Co4Mn3Ge [Cmmm, orthorhombic]; DFT-PBEsol (remark: doubtful: it relaxed to a cell whose proportions differ from the given one's by over 8%); DOS near EF (about ±0.4 eV): 0.630 states/eV per atom; spin polarization near EF: 71.28 %; max. atomic spin moment ms: 2.890 Bohr magnetons; energy relative to the I4/mmm ordering: 30.33 meV per atom
YAg [Cmcm]; DFT (r2SCAN); formation enthalpy: -0.3 eV/atom [experiment: YAg (Pm-3m): formation enthalpy -53.6 kJ/mol]
C12H8Br2AuN4 [P-1], at 7.5 GPa; r2SCAN+D3(BJ); distance from hydrogen to the furthest atom in its first coordination sphere: 1.081 angstrom; ΔV/V0: -22.20 %
Ni2V2O7 (nickel(II) pyrovanadate) [C2/c, monoclinic]; DFT (r2SCAN) (remark: not the ground state); average Ni-site bond length (5 nearest neighbors): 1.982 angstrom
PdNa2F3Cl [Amm2, orthorhombic]; DFT-PBEsol (remark: doubtful); reciprocal of the direction-averaged inverse hole effective mass: 1.127 m_e
CsPbBr3 [Cmcm], -1% uniaxial strain along [100]; hybrid DFT (HSE06); distance from lead to the furthest atom in its first coordination sphere: 3.069 angstrom; mean strain normal to the load axis: 0.299 %
NiAs-type chromous sulfide, using the NbS cell parameters; DFT (r2SCAN); total magnetic moment per atom: 1.9 μB per atom
CrCa2As3 [P-1, triclinic]; DFT (LDA); calculated bandgap energy: 0.0 eV
Cu5CoRu2 [P3m1, trigonal]; DFT-PBEsol; total magnetic moment per atom: 0.1 μB per atom
LiCuAg2Cl4 [Amm2]; MS-PBEl (remark: doubtful: it includes the strain energy of another functional's geometry); energy relative to the I-42m ordering: -0.783 meV per atom
FeBe5 [F-43m, cubic], +1.5% [001] uniaxial strain; DFT-PBEsol; calculated density: 3.421 g/cm³; avg. NN distance rNN: 2.152 angstrom; minimum distance from Be to its nearest neighbors: 2.030 angstrom; distance from beryllium to the furthest atom in its first coordination sphere: 2.515 angstrom; mean strain normal to the load axis: -0.298 % [experiment: unstrained FeBe5 (phase not stated): density 3.289 g/cm³ (X-ray density)]
HgCd2BeMg2Te6 [Pm, monoclinic]; SCAN; volume per atom: 32 Å³/atom
ZrHfSbAs [P3m1, trigonal]; MS2 (remark: doubtful: it includes the strain energy of another functional's geometry); energy relative to the P-6m2 ordering: 0.784 meV per atom
Al5Ag2 [C2/m, monoclinic]; PET-OMat-S (machine-learned potential); lowest zone-centre optic mode frequency (negative when imaginary): 43.87 cm^-1
Zn2Cd2S3Se [Pmm2]; DFT-PBEsol; lowest zone-centre optic mode frequency (negative when imaginary): 48.60 cm^-1; absorption edge at α = 10 μm⁻¹: 2.845 eV; reflectivity at 589 nm: 22.68 %; refractive index at a wavelength of 589 nm: 2.801; optical constant k at λ = 589 nm: 0.205; refractive index at a wavelength of 193 nm: 2.039
triclinic strontium magnesium molybdenum oxide; DFT (r2SCAN); 50th-percentile optical transition energy: 7.923 eV